First-principles data

C15 LaRh2 / r2SCAN meta-GGA / volume 19 Å³/atom; vs observed: volume 18.49 Å³/atom (diffraction)
ThPtGe (F-43m) / r2SCAN meta-GGA / volume 24 Å³/atom